Simulation summary

[HSE06] CsCdTlF4 (I4mm): atomic volume = 20.9 Å^3/atom
[r2SCAN+D3(BJ)] CuScS2 (P-421m, No. 113): atomic volume = 17.4 Å^3/atom; vs experimental value: CuScS2 (P3m1): volume 18.40 Å³/atom (diffraction)